DFT results

## LaAl₂Ge₂ [P3̄m1], +2% [0001] uniaxial strain
MACE-MPA-0 (machine-learned potential) results
volume per atom: 23 Å^3/atom
measured: unstrained LaAl2Ge2 (P-3m1): volume = 22.43 Å³/atom (diffraction)

## GaBAs₂ [P4̄m2]
PBE+D4 results
volume per atom: 18 Å^3/atom